Simulation summary

Crystal; System; Method; Volume [A^3/atom]; expt.
cubic AlLaO3; ε_biax = -0.75% in the (001) plane; PBEsol; 11; unstrained AlLaO3 (Pm-3m): volume 11.08 Å³/atom (diffraction)